Within r2SCAN meta-GGA, monoclinic Li$_2$FeO$_3$ (C2/m, no. 12) is found to have a largest atomic moment of 2.99 μB, a magnetisation of 0.00 T and a lead of parallel spins over the best other order of -116 meV per magnetic atom. Within r2SCAN+rVV10, calcite-type VBO$_3$ (R$\bar{3}$c, no. 167) is found to have a largest atomic moment of 1.59 μB, a magnetisation of 0.53 T and a lead of parallel spins over the best other order of 11 meV per magnetic atom. As measured, VBO3 (R-3c) has a saturation moment per atom of 0.362 μB (single crystal, static magnetisation).